Simulation summary

Boltzmann equation in PET-MAD, on a structure that the potential relaxed and DFT didn't gives frohbergite (FeTe$_2$) (temperature: 300) a share of the lattice thermal conductivity that is tunnelling between modes at 300 K by the Boltzmann equation in a learned potential of 0.0 %, a share of the heat-carrying phonons' scattering that is by four-phonon collisions at 300 K by the Boltzmann equation in a learned potential of 3 %, a free path beyond which half of the heat is carried at 300 K by the Boltzmann equation in a learned potential of 77.4 nm, a lattice thermal conductivity along a at 300 K by the Boltzmann equation in a learned potential of 17.11 W/(m K), a lattice thermal conductivity along b at 300 K by the Boltzmann equation in a learned potential of 16.03 W/(m K) and a lattice thermal conductivity along c at 300 K by the Boltzmann equation in a learned potential of 16.30 W/(m K). In experiments on it, the thermal conductivity is 3.36 W/(m K) (polycrystal, 300 K, measured total).

Boltzmann equation in PET-MAD, on a structure that the potential relaxed and DFT didn't predicts that LuSeF (space group P4/nmm) (temperature: 300) has a share of the lattice thermal conductivity that is tunnelling between modes at 300 K by the Boltzmann equation in a learned potential of 6 %, a share of the heat-carrying phonons' scattering that is by four-phonon collisions at 300 K by the Boltzmann equation in a learned potential of 8 % and a free path beyond which half of the heat is carried at 300 K by the Boltzmann equation in a learned potential of 6.5 nm.

Boltzmann equation in PET-MAD, on a structure that the potential relaxed and DFT didn't predicts that TlBO$_3$ (space group R$\bar{3}$c) (temperature: 300) has a share of the lattice thermal conductivity that is tunnelling between modes at 300 K by the Boltzmann equation in a learned potential of 4 %, a share of the heat-carrying phonons' scattering that is by four-phonon collisions at 300 K by the Boltzmann equation in a learned potential of 8 % and a free path beyond which half of the heat is carried at 300 K by the Boltzmann equation in a learned potential of 22.3 nm.

Boltzmann equation in PET-MAD, on a structure that the potential relaxed and DFT didn't predicts that KLaSe2 (space group I41/amd) (temperature: 300) has a share of the lattice thermal conductivity that is tunnelling between modes at 300 K by the Boltzmann equation in a learned potential of 5 %, a share of the heat-carrying phonons' scattering that is by four-phonon collisions at 300 K by the Boltzmann equation in a learned potential of 17 % and a free path beyond which half of the heat is carried at 300 K by the Boltzmann equation in a learned potential of 18.5 nm.

Boltzmann equation in PET-MAD, on a structure that the potential relaxed and DFT didn't gives Sr$_3$BN$_2$I$_3$ (space group P2$_1$/m) (temperature: 300) a share of the lattice thermal conductivity that is tunnelling between modes at 300 K by the Boltzmann equation in a learned potential of 7 %, a share of the heat-carrying phonons' scattering that is by four-phonon collisions at 300 K by the Boltzmann equation in a learned potential of 10 % and a free path beyond which half of the heat is carried at 300 K by the Boltzmann equation in a learned potential of 16.9 nm.

Boltzmann equation in PET-OMat, on a structure that the potential relaxed and DFT didn't gives Rb$_4$UO$_5$ (space group I4) (temperature: 300) a share of the lattice thermal conductivity that is tunnelling between modes at 300 K by the Boltzmann equation in a learned potential of 9 %, a share of the heat-carrying phonons' scattering that is by four-phonon collisions at 300 K by the Boltzmann equation in a learned potential of 10 % and a free path beyond which half of the heat is carried at 300 K by the Boltzmann equation in a learned potential of 23.3 nm.

Boltzmann equation in PET-MAD, on a structure that the potential relaxed and DFT didn't predicts that LuYO$_2$Te (space group P4/nmm) (temperature: 300) has a share of the lattice thermal conductivity that is tunnelling between modes at 300 K by the Boltzmann equation in a learned potential of 2 %, a share of the heat-carrying phonons' scattering that is by four-phonon collisions at 300 K by the Boltzmann equation in a learned potential of 8 % and a free path beyond which half of the heat is carried at 300 K by the Boltzmann equation in a learned potential of 15.1 nm.

Boltzmann equation in PET-MAD, on a structure that the potential relaxed and DFT didn't predicts that CdTeO$_3$ (space group Pnma) (temperature: 300) has a share of the lattice thermal conductivity that is tunnelling between modes at 300 K by the Boltzmann equation in a learned potential of 11 %, a share of the heat-carrying phonons' scattering that is by four-phonon collisions at 300 K by the Boltzmann equation in a learned potential of 7 % and a free path beyond which half of the heat is carried at 300 K by the Boltzmann equation in a learned potential of 11.5 nm.